First-principles data

At the r2SCAN+rVV10 level, γ-tantalum oxide nitride shows a formation energy of -2.17 eV/atom.

At the r2SCAN+rVV10 level, cadmium(II) iodate in No. 43 shows a formation energy of -0.60 eV/atom.

At the r²SCAN level, LaGdAc2O6 in No. 12 shows a formation energy of -3.62 eV/atom.

At the r2SCAN+rVV10 level, Cu3I2Cl in No. 62 shows a formation energy of -0.29 eV/atom.

At the r2SCAN+rVV10 level, Hf2Sb in No. 139 shows a formation energy of -0.48 eV/atom.

According to PBE, Sr2LaCu4 in No. 166 has a formation energy of -0.16 eV/atom.

At the r2SCAN+U level, Mn2SbO6 in No. 8 shows a formation energy of -1.77 eV/atom.

At the r²SCAN level, Ba3CaTb8Pd4O20 in Fdd2 shows a formation energy of -2.96 eV/atom.

At the r²SCAN level, ZrWRu2P2 in P21/m shows a formation energy of -0.79 eV/atom.

At the r2SCAN+rVV10 level, PbZn2TiO6 in No. 146 shows a formation energy of -1.95 eV/atom.

According to HSE06, ScAlCO in No. 166 has a formation energy of -1.84 eV/atom.

At the r²SCAN level, Ti3As4Se2S4 in No. 164 shows a formation energy of -0.99 eV/atom.

At the r2SCAN+rVV10 level, BaMg2Sb2 in No. 62 shows a formation energy of -0.92 eV/atom.

According to r2SCAN+rVV10, HfCu2As2 in No. 164 has a formation energy of -0.50 eV/atom.

At the r2SCAN+rVV10 level, gallium(III) arsenate in No. 113 shows a formation energy of -1.69 eV/atom. Measurements on GaAsO4 (P3121) find a formation enthalpy of -240.6 kcal/mol (298 K).

At the r2SCAN+rVV10 level, uranyl molybdate in No. 11 shows a formation energy of -2.60 eV/atom. Experiment gives UMoO6 (P21/c) a formation enthalpy of -1972 kJ/mol (give or take 0.017, at 298 K, by scanning calorimetry of its decomposition).